Crystal, Symmetry, System, Method, Remark, Theoretical band-gap energy [eV], experiment
chalcopyrite copper gallium ditelluride, -, +2% uniaxial strain parallel to [100], HSE, -, 1.3, "unstrained CuGaTe2 (chalcopyrite, I-42d): band gap = 1.23 eV"
GaBNP, "Pmc2_1, no. 26", -, GW (G₀W₀@r²SCAN), -, 1.4, -
ScCoC2, "Amm2, no. 38", -, N12-SX, -, 0.0, -
NiW3B4, "Cm, no. 8", shear strain of +3.6% between the [100] and [010] directions, MGGAC, -, 0.0, -
Hg2Al3GaSe4, "Cm, no. 8", -, evGW@r²SCAN, "doubtful: the cells may differ in a second way, such as a distortion that only some of them made, so their differences needn't come from the stated change", 2.3, -
Cd2AlPN4, "Pmn2_1, no. 31", -, r²SCAN+rVV10, -, 1.5, -
La2Cl3I3, P-6, -, LDA, -, 2.6, -
L10 FeCo, "P4/mmm, no. 123", -, HSE, -, 0.0, "FeCo (phase not stated): band gap = 0 eV (metallic, no gap)"
Ta2W2MoN5, "P3m1, no. 156", "under uniaxial strain of +2.4% in the [0001] direction, other dimensions fixed", GGA-PBEsol, -, 0.0, -
ScNb2Zn, P4/mmm, -, optB86b-vdW, -, 0.0, -
La2InCuSi2, "P-6m2, no. 187", -, GGA-PBEsol, -, 0.0, -
CaMg2CdO4, "Cmmm, no. 65", under biaxial strain of +1.5% in the (001) plane, r²SCAN, -, 2.8, -
AuAsS2, "Cm, no. 8", -, HSE06+D3(BJ), -, 0.5, -
wolframite-type nickel(II) molybdate, -, under biaxial strain of -3% in the (001) plane, HSE, not the ground state, 2.8, "unstrained NiMoO4 (P2/c): band gap = 1.7 eV (polycrystal, 295 K, optical reflectance edge)"
K2NiF4-type rubidium tetrachlorocadmate, -, -, B3LYP, -, 4.8, -
Sr4Mg2BiAsSb2, "Pm, no. 6", using the Ba4Mg2BiAsSb2 cell parameters, HSE12s, -, 1.2, -
β-cristobalite silicon(IV) oxide, "I-42d, no. 122", under biaxial strain of +3% in the (100) plane, OFR2, -, 5.6, unstrained SiO2 (phase not stated): band gap = 9.0 eV (300 K)
Sr2ThLi2Te5, C2/m, -, r²SCAN+SOC, -, 1.1, -
BaSrO4, Amm2, -, GGA-PBEsol, -, 2.4, -
KNa2BiBr6, R3, +1.6% biaxial strain in the (0001) plane, HSE, -, 4.5, -
KNaSr2Br6, "R3, no. 146", -, GGA-PBEsol, -, 4.5, -
rock-salt PbSe, Fm-3m, at 4 GPa, r²SCANh+SOC, -, 0.0, "PbSe (rocksalt, Fm-3m) at ambient pressure: band gap = 0.26 eV (direct)"
niobium monoarsenide (NbAs), "R3m, no. 160", -, HSEsol, -, 0.0, "NbAs (I41md): band gap = 0 eV (metallic, no gap)"
MnAlF5, "Immm, no. 71", -, HSE, -, 5.8, -
Y4Te3S4, "C2/m, no. 12", shear strain of +2.4% between the [100] and [010] directions, HISS, -, 2.4, -
InGa3PAs3, "R3m, no. 160", -, r²SCAN, -, 0.5, -
Cd2HgS2Te, I-4m2, -, r²SCAN, -, 0.5, -
Ca3BAsO3, "P6_3/mmc, no. 194", -, HSE, -, 3.1, -
SnI2, R-3m, -, evGW0@r²SCAN, -, 2.7, SnI2 (C2/m): band gap = 2.4 eV
LiAuH2, "R-3m, no. 166", -3% uniaxial strain parallel to [11-20], vdW-DF2, -, 1.0, -
SrZn2, "P4/nmm, no. 129", -, GGA-PBEsol, -, 0.0, -
B4 magnesium selenide, -, under biaxial strain of +1.2% in the (10-10) plane, evGW0@PBEsol, -, 4.2, "unstrained MgSe (zinc blende, F-43m): band gap = 4.05 eV (300 K)"